Computed values

crystal  space group  method  result  experiment
C16H12MnN8  C2/c  r2SCAN+rVV10  mean Bader charge (Mn) 1.58 e; mean Bader charge (C) 0.57 e; mean Bader charge (N) -1.44 e; mean Bader charge (H) 0.07 e  -
Mn3Pt4Sc  #51  DFT-r2SCAN  computed band gap 0.00 eV  -
KO2Sc  #194  DFT-r2SCAN  computed band gap 4.30 eV  -
AuCeRbS3  #63  r2SCAN+rVV10  formation energy -1.48 eV per atom  -
Hf2AlGe3  Amm2  DFT-r2SCAN  states at the Fermi level 0.23 per eV per atom  -
Cl5FeW  #15  r2SCAN+U+rVV10  Curie Weiss temperature -106 K  -
Ir2NbSb2Sc  #31  DFT-r2SCAN  nearest neighbours (Nb–Ir) 2.55 Å; nearest neighbours (Ir–Sb) 2.66 Å; nearest neighbours (Sc–Ir) 2.74 Å  -
MgSi  #63  DFT-r2SCAN  interband ε2 (0.5 eV) 22; interband ε2 (0.75 eV) 19; interband ε2 (1 eV) 13; interband ε2 (1.25 eV) 11; interband ε2 (1.5 eV) 11; interband ε2 (2 eV) 9.9  -
AsSY2  #166  DFT-r2SCAN  shear modulus 58.7 GPa; Young's modulus 144 GPa; Poisson ratio 0.23; density 5.16 g/cm³; hydrostatic bulk modulus 88.0 GPa; universal anisotropy index 0.68  -
Co4Na10O9  #2  r2SCAN+U  nearest neighbours (Co–O) 1.79 Å; nearest neighbours (Na–O) 2.28 Å  -
Cr2F11RbSr2  #139  r2SCAN+U  mean spins with what they induce (Cr) 3 μB  -
AuPdS2  #166  DFT-r2SCAN  formation energy -0.20 eV per atom  -
Ca4CuZn  #123  DFT-r2SCAN  formation energy -0.09 eV per atom  -
Y2Rh3Ir2B4  Fmmm  DFT-r2SCAN  states at the Fermi level per eV per atom of its element (Y 4d) 0.60; states at the Fermi level per eV per atom of its element (Rh 4d) 0.26; states at the Fermi level per eV per atom of its element (Ir 5d) 0.17; states at the Fermi level per eV per atom of its element (B 2p) 0.14  -
Br4CsTl3  #65  DFT-HSE06  computed least direct gap 3.30 eV; computed band gap with spin-orbit coupling 2.94 eV; computed least direct gap with spin-orbit coupling 2.94 eV  -
Ba2O12Pt3Sn  #8  DFT-r2SCAN  mean Bader charge (Ba) 1.70 e; mean Bader charge (Pt) 1.91 e; mean Bader charge (Sn) 2.55 e; mean Bader charge (O) -0.97 e  -
Co4GaMn3  #139  DFT-r2SCAN  electrons per atom (filled shells, Ga 4p) 2.8; band centre from the Fermi level (filled shells, Ga 4p) -3.66 eV  -
CuPd2Sr2  #71  DFT-r2SCAN  field gradient Vzz (Sr) 4.75 ×10²¹ V/m²; field gradient's asymmetry (Sr) 0.81; quadrupole coupling size (Sr) 35.0 MHz; highest NQR line (Sr) 5.51 MHz; field gradient Vzz (Pd) 12.4 ×10²¹ V/m²; field gradient's asymmetry (Pd) 0.87  -
AsCMnNaO7  #4  r2SCAN+U  electrons per atom (filled shells, As 4p) 1.2; band centre from the valence band top (filled shells, As 4p) -4.80 eV; electrons per atom (filled shells, O 2p) 4.8; band centre from the valence band top (filled shells, O 2p) -2.56 eV  -
I6NbSn  #12  DFT-HSE06  computed least direct gap 0.94 eV  -
F4NiSr  #140  r2SCAN+U  mean electron effective mass 5.00 electron masses  -
CrNO5Ta2  #1  r2SCAN+U  mean electron effective mass 1.30 electron masses  -
D03-ordered CrFe3  -  DFT-r2SCAN  absorption of a small sphere in water (400 to 700 nm) 9.7 μm²/μm³; absorption of a small sphere in water (700 to 1350 nm) 4.2 μm²/μm³  -
Cs2KRuOF5  I4mm  DFT-HSE06  computed band gap 3.33 eV  -
Mo2O12Y5  #11  r2SCAN+U  volume 13.2 Å³ per atom  Mo2O12Y5 (C2/m): volume 13.10 Å³/atom (diffraction)
Ba2O8P2Zn  #12  r2SCAN shifted to the HSE06 gap  refractive index at 589 nm (at 3° from c) 1.63; refractive index at 589 nm (along b) 1.64; refractive index at 589 nm (nearly perpendicular to the bc plane) 1.65  -
AgAu2Sr4  #8  DFT-r2SCAN  states at the Fermi level 0.65 per eV per atom  -
CoO3Tm  #62  r2SCAN+U  mean Bader charge (Tm) 2.21 e; mean Bader charge (Co) 1.49 e; mean Bader charge (O) -1.24 e  -
Cl2Cu3H6MgO6  #164  r2SCAN+U+rVV10  mean spins with what they induce (Cu) 1 μB  -
AgCa2S5U  #36  DFT-r2SCAN  electron mass (along c) 7.3 m_e; electron mass (along a) 13 m_e  -
IIrSe  #12  DFT-HSE06  computed band gap 1.62 eV  -
CeF6NaRb  #163  DFT-r2SCAN  electrons per atom (filled shells, Rb 4p) 6.0; band centre from the valence band top (filled shells, Rb 4p) -6.13 eV; electrons per atom (filled shells, Ce 5d) 1.2; band centre from the valence band top (filled shells, Ce 5d) -1.62 eV; electrons per atom (filled shells, Ce 4f) 0.8; band centre from the valence band top (filled shells, Ce 4f) -0.64 eV  -